DFT results

SnInCuMg (space group P3m1, trigonal); DFT-LDA; volume per atom: 21 Å³ per atom
CV2 (space group P-3m1, trigonal), uniaxially strained by +3% along [0001], zero transverse strain; HSE12; D(E) averaged from about 0.2 eV below to about 0.2 eV above EF: 0.264 states/eV per atom; average Fermi velocity: 2.748 10⁵ m/s; E(ε) − E(0): 14.96 meV atom⁻¹; axial stress under uniaxial loading (tensile positive): 13.62 GPa
BeTe (space group P42/mnm), -1% uniaxial strain along [110]; DFT (PBEsol); calculated bandgap energy: 1.8 eV [experiment: unstrained BeTe (zinc blende, F-43m): band gap 2.8 eV (300 K, indirect, optical reflection)]
SnInAg2Ba (space group I-4m2, tetragonal); r2SCAN meta-GGA; E_f: -0.3 eV per atom
alpha-tungsten diphosphide, [100], [010] shear strain component = +3.6%; r2SCAN meta-GGA; λ: 0.376; electron mean free path at 300 K: 5.560 nm
AgBTeSe (space group I212121); OFR2 (remark: doubtful); hole conductivity effective mass (directional harmonic mean): 0.653 m_e
CsZn4Bi3 (space group P4/mmm); r²SCAN+SOC; volume per atom: 30 Å³ per atom
PdFeScZr (space group I4/mmm, tetragonal); DFT (PBEsol); E_f: -0.5 eV per atom
LiSeO3F (space group C2/m); rVV10; B0: 18 GPa
SiO2 (silica) (space group I-42d, tetragonal), ε_[110] = +2%, uniaxial; r2SCAN meta-GGA; minimum optical phonon frequency ω_min at the Γ point (imaginary modes negative): 128.5 1/cm; mean electronic dielectric constant ε∞: 2.129; long-wavelength refractive index n∞ averaged over polarisation directions: 1.459 [experiment: unstrained SiO2 (quartz, P3121): refractive index 1.553 (at 589.3 nm, 293 K); unstrained SiO2 (α-quartz, P3121): electronic permittivity 2.4]
GaIn4P2Sb3 (space group R3m, rhombohedral), biaxially strained by -2% in the (0001) plane; DFT (PBEsol) (remark: without LO-TO splitting); highest Γ-point phonon frequency: 337 1/cm
NaCuSe (space group Cmcm); r²SCAN+D3(BJ)-ATM (remark: without LO-TO splitting); highest Γ-point phonon frequency: 314 1/cm
GaIn3P3As (space group Amm2, orthorhombic), under biaxial strain of +3% in the (001) plane, other dimensions fixed; DD-r²SCANH; calculated bandgap energy: 0.9 eV
SnFe3Ge2 (space group P6/mmm), -1% uniaxial strain along [11-20]; BEEF-vdW; magnetic moment per atom: 0.8 μB/atom
Au3RbSe2 (space group P-3m1, trigonal); mBEEF; volume per atom: 32 Å³ per atom [experiment: volume 28.17 Å³/atom (diffraction)]
Ti4C2SnP (space group P-6m2); SCAN; volume per atom: 14 Å³ per atom
Y5Ge (space group C2/m, monoclinic); HSE06 hybrid DFT; minimum optical phonon frequency ω_min at the Γ point (imaginary modes negative): 28.11 1/cm
NbTiSe4 (space group P2/m, monoclinic); rVV10; E_f: -0.9 eV per atom
VMoS2Se2 (space group P3m1, trigonal), at 2 GPa; HSE06+D3(BJ); magnetic moment per atom: 0.2 μB/atom
Mo3NbC2N2 (space group P-3m1, trigonal); MACE-MPA-0 (machine-learned potential); Hill-averaged shear modulus GH: 117.9 GPa; modulus of elasticity (Hill average): 318.4 GPa; elastic constant C11: 505.1 GPa; elastic constant C12: 236.6 GPa; elastic constant C13: 271.4 GPa; elastic constant C33: 660.7 GPa
AlAgSeTe (space group I212121, orthorhombic); PET-OMat-S (machine-learned potential); B0: 44 GPa
VBiO5 (space group C2/c), +1.5% biaxial strain in the (001) plane; r2SCAN meta-GGA (remark: doubtful); mean electronic dielectric constant ε∞: 4.582; long-wavelength refractive index n∞ averaged over polarisation directions: 2.140
MgSbO3 (space group R-3, rhombohedral); WC; calculated bandgap energy: 2.0 eV
Tl2HSBr (space group P21/m, monoclinic); DFT-LDA; conduction-band effective mass: 0.29 m_e